Computed values

compound, space group, system, functional, remark, result, measured
bixbyite indium sesquioxide, "Ia-3, no. 206", -, r2SCAN+rVV10, -, C33 257 GPa; C44 65.7 GPa; C66 65.7 GPa, -
diamond-cubic germanium, "Fd-3m, no. 227", -, rev-vdW-DF2, without LO-TO splitting, highest-frequency Γ mode without LO–TO splitting 277 cm-1, highest zone-centre phonon 301 cm⁻¹ (Raman spectroscopy)
B2 RuGa, -, -, AM05, -, length of lattice vector a 2.986 Å, a = 3.01 Å (CsCl type)
orthorhombic cadmium orthostannate, -, with r2SCAN cell and atomic positions, CAM-B3LYP, -, theoretical min. direct gap 5.06 eV, -
CeRhAs, "Pnma, no. 62", -, rev-vdW-DF2, -, spin moment at the Ce site 0.00 Bohr magnetons, -
chalcopyrite copper gallium disulfide, "I-42d, no. 122", -, r2SCAN-L, -, average volume per atom 18.8 Å^3/atom, volume 18.72 Å³/atom (diffraction)
scheelite gadolinium lithium fluoride, -, -, AM05, -, C33 147 GPa; C44 35.6 GPa; C66 22.9 GPa, -
GdScS3, "Pnma, no. 62", -, r2SCAN+D3, -, spin moment at the Gd site 6.97 Bohr magnetons, -
orthorhombic perovskite lanthanum scandium oxide, -, with r2SCAN cell and atomic positions, r2SCAN0, -, theoretical min. direct gap 7.00 eV, band gap 6.0 eV (onset of optical conductivity)
zinc-blende cadmium(II) selenide, -, -, revTPSS, -, C33 58.0 GPa; C44 20.5 GPa; C66 20.5 GPa, -
Ba2SmInTe5, "Cmc21, no. 36", -, HSE06, -, average volume per atom 37.3 Å^3/atom, "volume 35.76 Å³/atom (153 K, diffraction)"
antifluorite Be2B, Fm-3m, -, BEEF-vdW, -, formation energy 0.05 eV per atom, formation enthalpy -16.7 kcal/mol (298 K)
zinc-blende gallium(III) nitride, -, -, HSEsol, -, highest Γ phonon frequency (with NAC) 762 cm-1; LO phonon frequency at Γ 762 cm-1, zone-centre LO phonon 742 cm⁻¹ (zincblende)
Pb4V2O4(Se2O5)(SeO3)4, "Fdd2, no. 43", -, B3LYP, -, average volume per atom 17.0 Å^3/atom, "volume 15.07 Å³/atom (296 K, diffraction)"
Eu3Sb4S9, "Pnma, no. 62", -, B3LYP, it relaxed far from the starting structure, theoretical band gap 1.10 eV, -
Sr2CuO2Br2, I4/mmm, -, r2SCAN+D4, -, spin moment at the Cu site 0.50 Bohr magnetons, -